First-principles data

With SevenNet-l3i5 (machine-learned potential), we obtain for Fe3Co4Ge2 (space group No. 164) an atomic volume of 11.6 Å^3/atom.
With DFT-PBEsol, we obtain for Rh2Co3 (space group No. 69) (at 5 GPa) an atomic volume of 11.9 Å^3/atom.
Calculations on Hf2Sn2S5Se3 (space group No. 6) with HSE06+D3 yield an atomic volume of 24.5 Å^3/atom.
Calculations on Ti3Mo5 (space group No. 123) with PET-OMAD-S (machine-learned potential) yield an atomic volume of 15.3 Å^3/atom.
With DFT-r2SCAN, we obtain for RuNi3Ge2Si2 (space group Amm2) (+1% uniaxial strain along [010]) an atomic volume of 12.6 Å^3/atom.
With MACE-MPA-0 (machine-learned potential), we obtain for Ca4FeNi2C5 (space group No. 12) (under biaxial strain of +1.5% in the (001) plane) (remark: not the ground state) an atomic volume of 16.0 Å^3/atom.
Calculations on Sc4Pd3In (space group R-3m) with DFT-HSE06 yield an atomic volume of 19.1 Å^3/atom.
Calculations on MgPt5Al4 (space group No. 123) with DFT-r2SCAN yield an atomic volume of 14.7 Å^3/atom.
Calculations on PbCd2SSe2 (space group No. 44) with vdW-DF2 yield an atomic volume of 33.8 Å^3/atom.
Calculations on ZnPo (space group F-43m) with DFT-r2SCAN yield an atomic volume of 31.6 Å^3/atom. In experiments on it, the volume is 31.39 Å³/atom (diffraction).
With DFT-PBEsol, we obtain for Fe5Pt3 (space group No. 119) (at 1.5 GPa) an atomic volume of 12.8 Å^3/atom.
Calculations on ordered Sn0.45Ge0.15Si0.4 (space group No. 5) (-1% uniaxial deformation along [001]) with DFT-r2SCAN yield an atomic volume of 26.7 Å^3/atom.
With DFT-r2SCAN, we obtain for Sr2Cu2ZrSe5 (space group C2/m) (-1.5% uniaxial strain along [010]) an atomic volume of 23.3 Å^3/atom.
With DFT-r2SCAN, we obtain for TaGe (space group No. 216) an atomic volume of 24.6 Å^3/atom.
Calculations on CdIrLi2 (space group No. 139) with AM05 yield an atomic volume of 14.5 Å^3/atom.
Calculations on LuHfIn (space group No. 129) with DFT-r2SCAN yield an atomic volume of 25.0 Å^3/atom.
With PET-OMat-S (machine-learned potential), we obtain for TaPd3 (space group No. 59) an atomic volume of 15.5 Å^3/atom. In experiments on TaPd3 (I4/mmm), the volume is 15.01 Å³/atom (diffraction).
Calculations on SrIrNi (space group No. 74) (+1.6% uniaxial deformation along [100]) with PET-OMat-S (machine-learned potential) yield an atomic volume of 18.3 Å^3/atom.
With DFT-PBEsol, we obtain for CaMgMo2N6 (space group P1) (+1% biaxial strain in the (010) plane) (remark: doubtful: it relaxed to a cell whose proportions differ from the given one's by over 8%) an atomic volume of 14.0 Å^3/atom.
Calculations on LiSr2RuO6 (space group I4/m) with SevenNet-0 (machine-learned potential) yield an atomic volume of 12.3 Å^3/atom.
With MACE-MPA-0+D3(BJ) (machine-learned potential), we obtain for AsCl3 (space group R-3) (at 6 GPa) an atomic volume of 21.6 Å^3/atom.
Calculations on IrSeSO8 (space group No. 8) with r²SCAN+D3(BJ) yield an atomic volume of 13.4 Å^3/atom.
Calculations on BaSr2CaMg4Co4Ge8 (space group No. 139) with DFT-PBEsol yield an atomic volume of 20.0 Å^3/atom.
With DFT (LDA), we obtain for NbCo2Sb (space group No. 225) an atomic volume of 13.6 Å^3/atom.